niobium vanadium carbide Nb$_{3}$VC$_{2}$ (space group No. 156), [0001]–[11$\bar{2}$0] shear strain: +2.4% / PET-OMat-S (machine-learned potential) (remark: without LO-TO splitting) / highest Γ-point phonon frequency 627 cm⁻¹
ordered Cd$_{0.5}$Hg$_{0.5}$Se (space group No. 115), biaxially strained by -4.5% in the (001) plane / PBEsol (remark: without LO-TO splitting) / highest Γ-point phonon frequency 181 cm⁻¹
zirconium titanium nitride ZrTi$_{2}$N$_{3}$ (space group No. 139) / PBEsol (remark: without LO-TO splitting) / highest Γ-point phonon frequency 600 cm⁻¹
cubic zirconium oxide, 6 GPa / PBEsol (remark: without LO-TO splitting) / highest Γ-point phonon frequency 586 cm⁻¹; vs measured: ZrO2 (monoclinic, P21/c) at ambient pressure: highest zone-centre phonon = 753 cm⁻¹ (powder, Raman spectroscopy)
SrNaIn2 (space group Fm-3m), -0.8% uniaxial strain along [110] / PET-OMat-S (machine-learned potential) (remark: without LO-TO splitting) / highest Γ-point phonon frequency 143 cm⁻¹
barium lead titanium oxide Ba$_{2}$PbTiO$_{6}$ (space group No. 225) / SevenNet-l3i5 (machine-learned potential) (remark: without LO-TO splitting) / highest Γ-point phonon frequency 687 cm⁻¹
B$_{2}$NP (space group No. 160), biaxially strained by +1% in the (0001) plane / GFN1-xTB (tight binding) (remark: without LO-TO splitting) / highest Γ-point phonon frequency 945 cm⁻¹
Cu$_{2}$O (dicopper oxide) (space group No. 224), uniaxially strained by +0.75% along [001] / PBE+D3(BJ) (remark: without LO-TO splitting) / highest Γ-point phonon frequency 646 cm⁻¹; vs measured: unstrained Cu2O (cuprite, Pn-3m): highest zone-centre phonon = 605 cm⁻¹ (single crystal, infrared reflectance with Kramers-Kronig transformation)
BiVO$_{4}$ (bismuth orthovanadate) (space group No. 65), with the lattice vectors of BiNbO$_{4}$ / SevenNet-l3i5 (machine-learned potential) (remark: without LO-TO splitting) / highest Γ-point phonon frequency 469 cm⁻¹; vs measured: unstrained BiVO4 (monoclinic scheelite (clinobisvanite), C2/c): highest zone-centre phonon = 826 cm⁻¹ (powder, Raman spectroscopy)
SrSbBr (space group No. 69) / SevenNet-0 (machine-learned potential) (remark: without LO-TO splitting) / highest Γ-point phonon frequency 180 cm⁻¹
MoSeTe, two-dimensional (2D) nanosheet, under an in-plane biaxial strain of +2.4% / AM05 (remark: without LO-TO splitting) / highest Γ-point phonon frequency 314 cm⁻¹
ordered Sn$_{0.5}$Ge$_{0.5}$O$_{2}$ (space group No. 65), [001]–[010] shear strain: +3.6% / PBEsol (remark: without LO-TO splitting) / highest Γ-point phonon frequency 774 cm⁻¹